Measurements on SrHfO3 (Pnma) find a band gap of 6.1 eV (film, spectroscopic ellipsometry). SrHfO$_{3}$ (space group Pnma) (geometry: r2SCAN) was studied in r2SCAN with spin-orbit coupling, where its calculated minimum vertical gap between the valence and conduction bands equals 4.67 eV.
kosmochlor (NaCrSi$_{2}$O$_{6}$) was studied in optB86b-vdW, where its calculated minimum vertical gap between the valence and conduction bands equals 2.14 eV.
grossular (Ca$_{3}$Al$_{2}$Si$_{3}$O$_{12}$) was studied in HSEsol, where its calculated minimum vertical gap between the valence and conduction bands equals 7.12 eV.
Within BLYP, CoNb$_{2}$O$_{6}$ (space group Pbcn) is found to have a calculated minimum vertical gap between the valence and conduction bands of 0.45 eV.